[r2SCAN] CaPtGa (space group Pnma), -2% uniaxial strain along [100]: cell parameter a = 6.951 Å, unit-cell parameter b = 4.447 Å, c = 7.627 Å, crystal density = 8.589 g/cm3, mean distance to the closest neighbouring atom = 2.713 Å, d_min(Pt–first shell) = 2.591 Å; vs measured: CaPtGa (Pnma): a = 7.184, b = 4.429, c = 7.595 Å (diffraction, on the paper's own axes)
[CHGNet 0.3.0 (machine-learned potential)] orthorhombic SnSiO4 (space group Cmmm), +3% equibiaxial strain in (001) (remark: without LO-TO splitting): top zone-centre optical mode = 770 cm^-1
[MACE-MPA-0 (machine-learned potential)] MoCrB2 (space group I41md): formation energy = -0.49 eV/atom
[PBE0+D3(BJ)] LaYTa2O8 (space group C2): calculated lowest direct band-gap energy E_dir = 6.535 eV